We ran PET-OMat-S (machine-learned potential) on the (001) surface of beta-FeB (Pnma) (7.9 Å film) and found that its surface formation energy is 2.8 J/m2.
When a 2D slab of 3R-tungsten disulfide (#160) (2 layers) is calculated with r2SCAN+D3(BJ) (remark: doubtful), the valence band maximum below the vacuum level is 5.4 eV. In the lab, WS2 (R3m) shows an ionisation energy of 5.74 eV (film, 1 layer).
When ordered PtGe0.25Si0.75 (#6) is calculated with PBE, the mean density of states in a window of roughly ±0.4 eV centred on E_F is 0.266 states/eV per atom.
We ran PET-MAD-S 1.6 (machine-learned potential) on CdPbSTe (#160) and found that its cell volume per atom is 27 A^3/atom.
When a (110)-cut slab of MgRh (about 11 Å thick) is calculated with PBEsol, the unit cell dimension a is 3.083 Å, the lattice parameter b is 4.360 Å, the average nearest-neighbor distance is 2.639 Å and the thickness excluding van der Waals radii is 8.918 Å.
We ran r²SCAN on a (001)-oriented surface of palladium (Pd) (#227) (4.8 Å film) and found that its average nearest-neighbor distance is 2.589 Å, its film thickness (nucleus to nucleus) is 3.631 Å and its minimum atomic pair distance r_min is 2.487 Å.
We ran LDA on the S2SeZn3 (010) surface (#9) (5.7 Å film) and found that its valence band maximum below the vacuum level is 6.1 eV.
We ran PBE on a 2D slab of ordered W0.5Mo0.5S2 (#8) (1 layer) and found that its harmonic mean of the directional hole effective masses is 2.466 m_e.
We ran LAK on a 2D slab of 1T-hafnium disulfide (2 layers) and found that its E_vac − E_CBM is 5.0 eV.
We ran PBE on ordered In0.25Ga0.75P0.75As0.25 (#38) and found that its cell volume per atom is 23 A^3/atom.
When the In5N2P3 (100) surface (#44) (3.9 Å film) is calculated with PET-OMAD-S (machine-learned potential), the surface formation energy is 0.6 J/m2.
We ran PBE on Va_In^0 in Ga2InN3 (#186) (36-atom cell, from the pure elements) (remark: doubtful: it includes the strain energy of another functional's geometry) and found that its defect formation enthalpy ΔH_f is 5.4 eV.
When the As2Ga2InSb (11-20) surface (#156) (6.3 Å film) is calculated with LDA, the E_vac − E_CBM is 4.8 eV.
We ran r²SCAN on Te2VZr6 (#189) and found that its mean density of states in a window of roughly ±0.4 eV centred on E_F is 0.816 states/eV per atom.
We ran HSE06@PBE on zinc-blende SiGe (F-43m) and found that its calculated energy gap is 1.1 eV. When Si0.5Ge0.5 (alloy, amorphous) is measured, the optical gap is 1.45 eV (film, hydrogenated a-Si,Ge:H, about 50 at.% Ge, glow discharge, Tauc plot).
When Va_C^0 (site 3 of 3) in BC5Li (#38) (28-atom cell) is calculated with PBE, the average outward breathing displacement of the defect's nearest neighbours is 0.048 Å and the maximum displacement of a host atom from its unrelaxed position is 0.171 Å.
We ran PBEsol on the zincblende indium nitride (110) surface (10.6 Å film) and found that its valence band maximum below the vacuum level is 5.3 eV.
We ran PBE on tetragonal lead titanate (#99) and found that its calculated largest gap near E_F is 1.705 eV and its calculated HOMO-LUMO gap is 1.705 eV.
We ran PET-MAD-S 1.6 (machine-learned potential) on Cs2HgS2 (#55) and found that its E_f is -1.1 eV per atom.
When the Ge2NbTi (010) surface (#65) (9.4 Å film) is calculated with PBE, the work function φ is 3.9 eV.
When PdNiAlBi (Pmn21) is calculated with PET-OMat-S (machine-learned potential), the lowest Γ-point phonon frequency excluding acoustic modes (imaginary reported as negative) is 63.18 cm^-1.
We ran r²SCAN on the beta-tin nitride (0001) surface (#176) (5.2 Å film) and found that its valence band maximum below the vacuum level is 5.8 eV. Experimentally, Sn3N4 (Fd-3m) has an ionisation energy of 5.9 eV (film).
When the 4H-germanium (0001) surface (20.0 Å film, hydrogen-capped) is calculated with HSEsol, the calculated minimum direct band gap is 0.758 eV.
We ran PBEsol on Al substituting for Zn (site 1 of 2) in Ag3Zn3Ga2 (Amm2) (1 in 12) and found that its unit cell dimension a is 4.803 Å, its lattice parameter b is 5.591 Å, its lattice parameter c is 9.352 Å, its average distance from the dopant site to its 12 nearest neighbors is 2.823 Å and its ΔV/V (per-atom volumes) is 0.751 %.
We ran PBEsol on Bi substituting for Te in a sheet of HfSeTe (1 in 12) and found that its unit cell dimension a is 3.770 Å, its thickness excluding van der Waals radii is 3.584 Å, its average distance from the dopant site to its 3 nearest neighbors is 3.039 Å and its relative change in area per atom is -1.337 %.
When RbK3Hg2O4 (Amm2) is calculated with PBE, the harmonic mean of the directional hole effective masses is 2.431 m_e.
We ran MACE-MPA-0 (machine-learned potential) on Li3Ga2AlO6 (C2/m) and found that its bulk modulus B is 138 GPa.
When Ga substituting for Si in MnP-type NiSi (Pnma) (1 in 16) is calculated with r²SCAN, the average distance from the dopant site to its 8 nearest neighbors is 2.475 Å and the ΔV/V (per-atom volumes) is 0.704 %.
We ran EAM (force field) on AlCoCuTi (#25) (remark: doubtful: it relaxed to a cell whose proportions differ from the given one's by over 8%; without LO-TO splitting) and found that its highest optical phonon frequency at Γ is 305 cm^-1.
We ran PBEsol on the MgO3Zn2 (100) surface (#36) (9.7 Å film) and found that its valence band maximum below the vacuum level is 6.4 eV.
We ran HSE06@PBE on the monoclinic gallium oxide (100) surface (11.8 Å film) and found that its E_vac − E_CBM is 4.1 eV. As measured, it has an electron affinity of 4 eV (single crystal, (100) face, photoemission spectroscopy).
When C3NbTaTi (#107) is calculated with PBE, the mean density of states in a window of roughly ±0.4 eV centred on E_F is 0.330 states/eV per atom.